At the DFT-PBE level, stannite Cu2ZnGeSe4 (ε_biax = +3% in the (001) plane, all other strains zero) shows a computed E_gap of 0.0 eV. When unstrained Cu2ZnGeSe4 (phase not stated) is measured, the band gap is 1.63 eV (direct).
According to DFT-PBE, Cu4SiCS6 (space group C2) has a computed E_gap of 0.8 eV.
According to DFT-PBEsol, ordered Hf0.6Ti0.4N (space group R-3m, no. 166) (ε_biax = -2.25% in the (0001) plane, all other strains zero) has a computed E_gap of 0.0 eV.
At the WC level, MgZn2S2Se (space group P3m1, no. 156) (-3% biaxial strain parallel to (0001)) shows a computed E_gap of 1.4 eV.
At the DFT-PBEsol level, Cs2PNO6 (space group Pm, no. 6) shows a computed E_gap of 3.0 eV.
At the B3LYP level, Sn4S5Se3 (space group P3m1) shows a computed E_gap of 1.3 eV. Experimentally, SnS1.25Se0.75 (alloy, P-3m1) has an optical gap of 1.71 eV (300 K, piezoreflectance).
At the GW (G₀W₀@PBE) level, rutile ZnF2 (space group P42/mnm, no. 136) shows a computed E_gap of 6.8 eV. Experimentally, ZnF2 (P42/mnm) has a band gap of 7.0 eV.
According to WC, BaSrHf2O6 (space group Fm-3m, no. 225) (-3.6% biaxial strain parallel to (001)) has a computed E_gap of 3.5 eV.
According to HSE06+D3(BJ), AlSiGeNbO8 (space group I-4m2, no. 119) has a computed E_gap of 5.1 eV.
According to DFT-r2SCAN, antiperovskite Sc3BPb (strained +1.5% in shear between [110] and [001]) has a computed E_gap of 0.0 eV.
At the rev-vdW-DF2 level, Sn2Ge2SSe2Te (space group Pm) shows a computed E_gap of 0.3 eV.
At the DFT-HSE06 level, SnPtS4 (space group P2/m, no. 10) shows a computed E_gap of 1.3 eV.
According to AM05, Ba2ZrTiO6 (space group P4/mmm, no. 123) (+1.6% axial strain in the [001] direction) has a computed E_gap of 2.1 eV. Measurements on unstrained Ba2ZrTiO6 (alloy, Pm-3m) find a band gap of 3.3 eV (diffuse reflectance).
At the PBEsol+SOC level, LiYInP2 (space group Pmmm, no. 47) (constrained to the LiYAgP2 lattice) shows a computed E_gap of 0.0 eV.
According to PBE0, wurtzite InN (space group P63mc, no. 186) has a computed E_gap of 1.1 eV. When it is measured, the band gap is 0.7 eV (300 K, direct).
According to DFT-PBE, Ru6GeSi2 (space group P-62m, no. 189) has a computed E_gap of 0.0 eV.